Simulation summary

| formula | space group | case | method | remark | result | expt. |
|---|---|---|---|---|---|---|
| HfPd6Cd | No. 123 | - | HISS | - | volume 15.9 Å³ per atom | - |
| Ba3Au2Zn2As4 | No. 164 | +1.5% uniaxial strain along [1-100] | SevenNet-l3i5 (machine-learned potential) | without LO-TO splitting | highest zone-center phonon frequency 168 cm⁻¹ | - |
| Y2Au2Zn | Cmmm | - | hybrid DFT (HSE06) | - | lowest optical phonon at the zone centre (negative if imaginary) 63.26 cm⁻¹ | - |
| TiMo3 | Fm-3m | - | DFT (r2SCAN) | - | resistivity at 300 K 8.6 μΩ cm | - |
| NaRb2TeF | P4/mmm | - | DFT (PBEsol) | - | mean electron effective mass 0.25 electron masses | - |
| IrPt | No. 166 | - | DFT (r2SCAN) | - | bulk modulus 325 GPa | Ir0.5Pt0.5 (fcc solid solution, Fm-3m): bulk modulus 321 GPa (300 K, synchrotron XRD in diamond anvil cell) |
| SrSiSn3 | No. 42 | - | DFT (PBEsol) | - | lowest optical phonon at the zone centre (negative if imaginary) 42.59 cm⁻¹ | - |
| FePt2Ni | No. 123 | - | EAM (force field) | without LO-TO splitting | highest zone-center phonon frequency 240 cm⁻¹ | - |
| CdZn2Se3 | No. 44 | - | hybrid DFT (HSE06) | - | calculated band gap 1.98 eV | - |
| Ba2FeWO6 double perovskite | No. 225 | - | AM05 | - | net magnetic moment 0.40 μB per atom | - |
| ScPtZn | No. 189 | - | HISS+SOC | - | density of states within about 0.2 eV of the Fermi level 0.516 states/eV per atom | - |
| LiThNTe | No. 166 | - | HSEsol+SOC | - | calculated smallest direct gap 1.593 eV | - |